When Eu3Fe5O12 (Ia-3d) is measured, the bulk modulus is 155 GPa (garnet, single crystal, 298 K, from single-crystal stiffnesses). With PBE+U, we obtain for Eu₃Fe₅O₁₂ (space group Ia3̄d, cubic) an incompressibility of 132 GPa.
With vdW-DF-cx, Reuss's bound, as under hydrostatic pressure, we obtain for CsH2PO4 (space group P21/m) an incompressibility of 22 GPa.
With r²SCAN, Reuss's bound at 300 K, we obtain for CaPtO₃ (space group Cmcm, orthorhombic) an incompressibility of 160 GPa.
In experiments on CdF2 (Fm-3m), the bulk modulus is 105.4 GPa (adiabatic). Calculations on fluorite CdF₂ (space group Fm3̄m, cubic) with HSE06+D3 yield an incompressibility of 110 GPa.
In the lab, TiN (Fm-3m) shows a bulk modulus of 292 GPa. With revPBE, we obtain for TiN an incompressibility of 267 GPa.
With DFT-r2SCAN, we obtain for LaPdBi (space group F4̄3m, cubic) an incompressibility of 75 GPa.
Experiment gives MoSi2 (I4/mmm) a bulk modulus of 188.7 GPa (tetragonal, 298 K, about 95% dense, 5.966 g/cc). Calculations on alpha-MoSi2 (space group I4/mmm) with r²SCAN0 yield an incompressibility of 241 GPa.
When NdB6 (Pm-3m) is measured, the bulk modulus is 205 GPa (single crystal, 200 K, ultrasonic). With revTPSS, we obtain for NdB₆ (space group Pm3̄m, cubic) an incompressibility of 180 GPa.
In the lab, MgTiO3 (R-3) shows a bulk modulus of 161 GPa (single crystal, high-pressure single-crystal X-ray diffraction). Calculations on geikielite (MgTiO3) (space group R-3) (on the r2SCAN structure) with AFQMC, under hydrostatic pressure (remark: in a supercell of 10 atoms, carried to the infinite crystal by the RPA) yield an incompressibility of 180 GPa.
Measurements on FeOCl (Pmmn) find a bulk modulus of 45 GPa (FeOCl type, 6 K, XRD equation of state). Calculations on FeOCl (space group Pmmn) with r²SCAN+D4, under hydrostatic pressure yield an incompressibility of 27 GPa.
In experiments on CuGaTe2 (I-42d), the bulk modulus is 44 GPa (chalcopyrite). Calculations on chalcopyrite CuGaTe2 (space group I-42d) with DFT-HSE06 yield an incompressibility of 52 GPa.
Experiment gives Mg2Si (Fm-3m) a bulk modulus of 55 GPa. Calculations on cubic Mg₂Si with BLYP yield an incompressibility of 50 GPa.
Measurements on CoBr2 (P-3m1) find a bulk modulus of 24.9 GPa. Calculations on CoBr2 (space group P-3m1) with rev-vdW-DF2, Reuss's bound, as under hydrostatic pressure yield an incompressibility of 22 GPa.
Experimentally, BiFeO3 (R3c) has a bulk modulus of 100 GPa (powder, synchrotron XRD in a diamond anvil cell at room temperature). With HSE06+D3, Reuss's bound, as under hydrostatic pressure, we obtain for rhombohedral BiFeO3 (space group R3c) an incompressibility of 114 GPa.
With B3LYP, we obtain for η-TiNi₃ (space group P6₃/mmc, hexagonal) an incompressibility of 193 GPa.
Experiment gives HfGeO4 (I41/a) a bulk modulus of 242 GPa. With optB88-vdW, we obtain for HfGeO4 (space group I41/a) an incompressibility of 224 GPa.
In the lab, NiSO4·H2O (C2/c) shows a bulk modulus of 60 GPa (monoclinic kieserite type (alpha), high-pressure crystallography). With HSE06+D3, Reuss's bound, as under hydrostatic pressure, we obtain for NiSO4·H2O (space group C2/c) (remark: D3 may have made this false; near a switch in D3) an incompressibility of 65 GPa.
As measured, NH4Cl (solid, Pm-3m) has a bulk modulus of 17 GPa (single crystal, 250 K, single-crystal elastic constants). Calculations on NH4Cl (space group P-43m) with vdW-DF3-opt2 yield an incompressibility of 28 GPa.
Experiment gives Mn3O4 (I41/amd) a bulk modulus of 137.4 GPa. Calculations on hausmannite (Mn₃O₄) with BLYP yield an incompressibility of 105 GPa.
Measurements on ZnSnP2 (I-42d) find a bulk modulus of 69.4 GPa (chalcopyrite, 298 K). With vdW-DF2, we obtain for ordered chalcopyrite ZnSnP₂ an incompressibility of 52 GPa.
When AgCl (Fm-3m) is measured, the bulk modulus is 44.1 GPa (298 K, adiabatic). With B3LYP, we obtain for rock-salt AgCl (space group Fm-3m) an incompressibility of 37 GPa.
Experimentally, EuO (Fm-3m) has a bulk modulus of 97 GPa (halite, static compression). With revPBE, we obtain for rock-salt EuO an incompressibility of 88 GPa.
As measured, SnTe (Fm-3m) has a bulk modulus of 37.8 GPa (isotropic average of measured elastic constants). With SCAN, we obtain for rock-salt SnTe (space group Fm3̄m, cubic) an incompressibility of 43 GPa.
Measurements on AlP (F-43m) find a bulk modulus of 95 GPa. Calculations on zinc-blende AlP (space group F4̄3m, cubic) with B3LYP yield an incompressibility of 84 GPa.